* TaW₃ (space group Immm), (001) plane strained biaxially by -2%: PBEsol volume 15.7 Å³ per atom
* zinc blende MgSe (space group F-43m): MACE-MPA-0 (machine-learned potential) volume 27.1 Å³ per atom
* BaIn₅ (space group P6/mmm): r2SCAN volume 29.6 Å³ per atom
* ordered CuS₀.₅Te₀.₅ (space group P-4m2), (100) plane strained biaxially by +1.6%: PBEsol volume 20.3 Å³ per atom
* Hf₃Pb (space group Pm-3m): PET-OMat-S (machine-learned potential) volume 22.4 Å³ per atom
* SrPtCu (space group P-6m2): vdW-DF-C09 volume 21.9 Å³ per atom
* Ga₇P₄Sb₃ (space group R3m): PET-OMat-S (machine-learned potential) volume 24.7 Å³ per atom
* SrLaAu₂P₂ (space group P-3m1): HSE12s volume 22.8 Å³ per atom
* Rh2CuPb (space group Fm-3m): r2SCAN+SOC volume 15.3 Å³ per atom
* CuNiSn (space group P4₂/mmc): HSE06 volume 16.2 Å³ per atom
* chalcopyrite CuAlSe₂ (space group I-42d), +1.5% uniaxial deformation along [110]: r2SCAN volume 21.7 Å³ per atom [measured: unstrained CuAlSe2 (I-42d): volume 21.54 Å³/atom (diffraction)]
* PbSiS₂Se₂ (space group C2): PET-OMAD-S (machine-learned potential) volume 27.4 Å³ per atom
* K₂AuBr₄ (space group P4/mmm): HSE06 volume 35.5 Å³ per atom
* BaCa₂P₂ (space group P-3m1): r2SCAN volume 30.9 Å³ per atom
* Pb₃ZnSe₄ (space group Amm2): vdW-DF2 volume 32.3 Å³ per atom
* Rb₂LiBi (space group Cmcm): SG4 volume 40.5 Å³ per atom
* ordered CuIn₀.₅Al₀.₅Se₀.₅S₁.₅ (space group P1): PET-OMAD-S+D3(BJ) (machine-learned potential) volume 19.5 Å³ per atom
* PdAgZnIn (space group F-43m): r2SCAN+SOC volume 16.6 Å³ per atom
* ZrSb2 (space group P4/nmm): PBEsol volume 23.8 Å³ per atom [measured: ZrSb2 (Pnnm): volume 24.13 Å³/atom (diffraction)]
* MgCu₂SiS₃Se (space group Cm): HSE06 volume 19.7 Å³ per atom
* FeNi3Al4 (space group P4/mmm): HSE06 volume 11.6 Å³ per atom
* CaSrSb (space group I4/mmm): optB88-vdW volume 33.7 Å³ per atom
* WN₂ (space group Fd-3m): LDA volume 24.8 Å³ per atom [measured: WN2 (R-3m): volume 13.18 Å³/atom (diffraction)]
* Ge₃Si₂C (space group I-4m2), at 5 GPa: BEEF-vdW volume 17.7 Å³ per atom